{"compound": "CuMnNi2", "space_group": "C2/c", "method": "PBEsol", "remark": "not the ground state", "incompressibility [GPa]": 177}
{"compound": "Sr4Ca", "space_group": "R-3m", "system": "constrained to the BaSr4 lattice", "method": "r²SCAN", "mean NN distance [angstrom]": 4.156, "⟨d⟩ from the Ca site to its 8 NNs [angstrom]": 4.178}
{"compound": "GaPt3Ba2", "space_group": "Pmm2", "method": "r²SCAN", "incompressibility [GPa]": 71}
{"compound": "V6PtGa", "space_group": "Pm-3", "method": "r²SCAN+SOC", "atomic volume [Å³ per atom]": 13.5}
{"compound": "Ta3B4", "space_group": "Immm", "method": "r²SCAN+rVV10+SOC", "atomic volume [Å³ per atom]": 10.2, "measured": "volume 10.30 Å³/atom (diffraction)"}
{"compound": "Mg2CaSb2O8", "space_group": "P-3", "method": "AM05", "atomic volume [Å³ per atom]": 16.3}
{"compound": "CaSr3N2F2", "space_group": "R-3m", "method": "PBEsol", "mean high-frequency relative permittivity": 4.689, "directionally averaged long-wavelength refractive index": 2.165}
{"compound": "GaAlY6N2", "space_group": "Fm-3m", "system": "under +6.75% shear between [110] and [001]", "method": "HISS", "remark": "without LO-TO splitting", "highest Γ-point phonon frequency [cm^-1]": 452}